crystal & symmetry & measured & functional & result \\
\hline
hexagonal Ti$_{6}$BTe$_{2}$ & P$\bar{6}$2m & - & r2SCAN meta-GGA & CIE L* 78; CIE 1976 a* coordinate 2; b* 6; metric chroma C*$_{ab}$ 6 \\
tetragonal Ti$_{5}$NbPd$_{4}$ & P4/mmm & - & r2SCAN meta-GGA & titanium 3d occupation number per atom 2.8; mean energy of the filled titanium 3d states measured from the Fermi level -1.81 eV; niobium 4d occupation number per atom 4.5; mean energy of the filled niobium 4d states measured from the Fermi level -1.44 eV; palladium 4d occupation number per atom 9.2; mean energy of the filled palladium 4d states measured from the Fermi level -4.00 eV \\
triclinic Fe$_{3}$Al$_{2}$Si$_{3}$ & P$\bar{1}$ & - & r2SCAN meta-GGA & ΔE(VB1–VB2) 0.31 eV \\
cubic ZrCo$_{4}$Pd & F$\bar{4}$3m & - & r2SCAN meta-GGA & ⟨q$_{Bader}$⟩(Zr) 1.63 e; ⟨q$_{Bader}$⟩(Co) -0.24 e; ⟨q$_{Bader}$⟩(Pd) -0.68 e \\
rhombohedral Tl$_{2}$InBr$_{3}$ & R$\bar{3}$c & - & HSE06 hybrid DFT & calculated E$_{g}$ (direct) 1.84 eV; calculated E$_{g}$ (with SOC) 1.67 eV; calculated E$_{g}$^dir (with SOC) 1.67 eV \\
triclinic Ba$_{2}$Te$_{3}$ & P$\bar{1}$ & - & r²SCAN + SOC & valence-band spin splitting Δ$_{v}$ 0.00 meV; spin-splitting coefficient α$_{VB}$ 0.00 eV Å; conduction band spin-splitting energy 0.00 meV; k-linear conduction-band spin-splitting coefficient 0.00 eV Å \\
Li2CuF4 & P4122 & - & r²SCAN+U & hull distance 3 meV/atom; ρ 3.55 g/cm^3 \\
Ra2Nb2O7 & Cmc21 & - & r2SCAN meta-GGA & calculated E$_{g}$ (direct) 4.03 eV; calculated E$_{g}$ (with SOC) 3.39 eV \\
rhombohedral CoGeTe$_{3}$ & R$\bar{3}$ & - & r²SCAN+rVV10 & electric field gradient (EFG) V$_{zz}$ at cobalt nuclei 0.013 ×10²¹ V/m²; electric field gradient asymmetry η at the cobalt nucleus 0.00; Co quadrupolar coupling magnitude 0.132 MHz; highest NQR transition frequency for Co 0.028 MHz; electric field gradient (EFG) V$_{zz}$ at germanium nuclei -7.13 ×10²¹ V/m²; electric field gradient asymmetry η at the germanium nucleus 0.00 \\
triclinic FeV$_{3}$Sb$_{2}$(PO$_{4}$)$_{6}$ & P1 & - & r²SCAN+U & hull distance 50 meV/atom; ρ 3.59 g/cm^3; formation energy with SOC -2.308 eV/atom \\
T′-neodymium copper oxide & - & density = 7.3 g/cm³ (tetragonal) & r2SCAN meta-GGA & G-modulus 68.3 GPa; Young modulus 178 GPa; Poisson's ratio (μ) 0.30; ρ 7.22 g/cm^3; inverse volume compressibility 148 GPa; elastic anisotropy (universal index) 1.1 \\
monoclinic C$_{14}$H$_{12}$B$_{2}$O$_{4}$ & P2$_{1}$/c & - & r²SCAN+rVV10 & electron DOS mass m$_{de}$ 5.2 m_0; effective density of states at the conduction band edge at 300 K 3e+20 cm⁻³; CB1–CB2 separation 0.00 eV; hole eff. mass 1.8 m_0; density-of-states mass m$_{d}$* for holes 2.9 m_0; VB effective density of states at 300 K 1.2e+20 cm⁻³ \\
Ca2Sc2Bi2As & I4/mmm & - & r²SCAN+rVV10 & electric field gradient (EFG) V$_{zz}$ at calcium nuclei -3.81 ×10²¹ V/m²; electric field gradient asymmetry η at the calcium nucleus 0.00; Ca quadrupolar coupling magnitude 3.76 MHz; highest NQR transition frequency for Ca 0.805 MHz; electric field gradient (EFG) V$_{zz}$ at scandium nuclei -8.87 ×10²¹ V/m²; electric field gradient asymmetry η at the scandium nucleus 0.29 \\
hexagonal BaAuSi & P$\bar{6}$m2 & - & r2SCAN meta-GGA & D(E$_{F}$) with spin-orbit interaction 0.75 per eV per atom \\
InRuO4 & P21/c & - & r2SCAN meta-GGA & oxygen 2p occupation number per atom 4.8; oxygen 2p band centre (filled states only, valence band top at zero) -3.20 eV \\
tetragonal Y$_{2}$CuZn$_{4}$Al$_{3}$ & P$\bar{4}$m2 & - & r2SCAN meta-GGA & formation enthalpy -0.4 eV/atom \\
monoclinic Ca$_{8}$CuSn$_{2}$ & C2/m & - & r2SCAN meta-GGA & bare intraband plasma frequency ħω_p 2.18 eV; smallest eigenvalue of the unscreened plasma frequency tensor 1.64 eV; lowest bulk plasmon energy 10.73 eV; −ε$_{1}$/ε$_{2}$ at 633 nm 0.03; solar absorptivity of the opaque material 49 %; visible transmittance T$_{vis}$ at a film thickness of 10 nm 36 % \\
1:2 ordered perovskite barium magnesium tantalum oxide & - & volume = 13.65 Å³/atom (diffraction) & r2SCAN meta-GGA & average volume per atom 14 Å^3/atom \\
Cd(NO3)2·4H2O & Fdd2 & - & r²SCAN+rVV10 & conduction-band effective mass along a 18 m_0; electron effective mass along b 20 m_0; m$_{e}$* along c 23 m_0 \\
rhombohedral NaMg$_{4}$Bi$_{3}$ & R$\bar{3}$m & - & r²SCAN+rVV10 & hole eff. mass (ab plane) 0.58 m_0; hole effective mass along the c axis 1.4 m_0 \\
triclinic BaIr$_{2}$F$_{12}$ & P$\bar{1}$ & - & r²SCAN+rVV10 & elastic constant C$_{11}$ 58.0 GPa; elastic constant C$_{12}$ 18.3 GPa; elastic constant C$_{13}$ 18.2 GPa; elastic constant C$_{22}$ 46.6 GPa; elastic constant C$_{23}$ 17.1 GPa; elastic constant C$_{33}$ 45.2 GPa \\
hexagonal molybdenum(IV) telluride & P$\bar{6}$m2 & MoTe2 (2H, P63/mmc): refractive index = 3.3 (at 1550 nm, along c, spectroscopic ellipsometry), electronic permittivity = 20.3 (in the basal plane, infrared reflectivity); MoTe2 (P63/mmc): size of the birefringence = 1.54 (roughly, negative, for light of 1,550 nm, by spectroscopic ellipsometry, on exfoliated multilayer flakes) & r²SCAN+rVV10 shifted to the HSE06 gap & long-wavelength refractive index 3.79; high-frequency relative permittivity 14.3; n(589 nm) 4.86; long-wavelength birefringence 0.833; refractive-index anisotropy at 589 nm 1.429; energy at which direct absorption first reaches 1 per micrometre 1.43 eV \\
tetragonal Cs$_{6}$Au$_{4}$H & P4/mnc & - & r2SCAN meta-GGA & avg. Bader vol. (Cs) 41.8 Å^3; avg. Bader vol. (Au) 45.6 Å^3; avg. Bader vol. (H) 16.6 Å^3 \\
Rb2CrCl5·H2O & Pnma & - & r²SCAN+U & hull distance 0.0 meV/atom; ρ 2.81 g/cm^3 \\